1. W3Mn3Pt2 [P-6m2, #187], +3% biaxial strain in the (11-20) plane: DFT-LDA density of states N(E) averaged over approximately EF ± 0.2 eV 0.971 states/eV per atom
2. ZrHfGeN [R3m, #160]: DFT-LDA density of states N(E) averaged over approximately EF ± 0.2 eV 0.416 states/eV per atom, average Fermi velocity 6.004 10⁵ m/s
3. VSnS3Se [P3m1, #156]: PBE+D3(BJ) density of states N(E) averaged over approximately EF ± 0.2 eV 0.447 states/eV per atom, spin polarization near EF 71.95 %, maximum local spin moment 1.167 μB
4. L12 Fe3Ga [Pm-3m, #221], -2.4% uniaxial strain along [001], other dimensions held: DFT-LDA density of states N(E) averaged over approximately EF ± 0.2 eV 0.846 states/eV per atom, spin polarization near EF 4.86 %, maximum local spin moment 2.095 μB, total energy per atom referenced to zero strain 5.865 meV atom⁻¹, uniaxial stress (+ tensile, − compressive) -5.977 GPa; vs observed: unstrained Fe3Ga (Fm-3m): ordered moment = 2.5 μB (for Fe)
5. PtFe5 [P-3m1, #164]: GGA-PBEsol density of states N(E) averaged over approximately EF ± 0.2 eV 1.134 states/eV per atom, spin polarization near EF -41.16 %, maximum local spin moment 2.727 μB
6. Ta2NbSi6 [C222, #21]: GGA-PBE density of states N(E) averaged over approximately EF ± 0.2 eV 0.373 states/eV per atom
7. NbOSe [Cmmm, #65]: LAK density of states N(E) averaged over approximately EF ± 0.2 eV 0.466 states/eV per atom
8. hcp Zn [P63/mmc], +2% uniaxial strain along [0001]: r2SCAN meta-GGA density of states N(E) averaged over approximately EF ± 0.2 eV 0.182 states/eV per atom, uniaxial stress (+ tensile, − compressive) 2.594 GPa